DFT results

formula & symmetry & method & bulk modulus B_0 [GPa] & experiment \\
\hline
Al2 Cl8 Eu1 & P2/c & r2SCAN+rVV10 & 16 & - \\
U4RhGa12 & Im-3m & DFT-r2SCAN & 99 & - \\
pyrite-type zinc peroxide & - & DFT-r2SCAN & 164 & ZnO2 (Pa-3): bulk modulus 174 GPa (nanostructure, compression to 36 GPa at room temperature) \\
Al1 In3 Sr3 & C2/m & DFT-r2SCAN & 34 & - \\
Rh6Zn5Al & Cmmm & DFT-r2SCAN & 199 & - \\
Ag1 Ca2 Ga2 & C2/m & DFT-r2SCAN & 49 & - \\
Al12 Mg16 Y1 & I-43m & DFT-r2SCAN & 56 & - \\
Rb2 S2 Se1 Zr1 & Cmcm & r2SCAN+rVV10 & 26 & - \\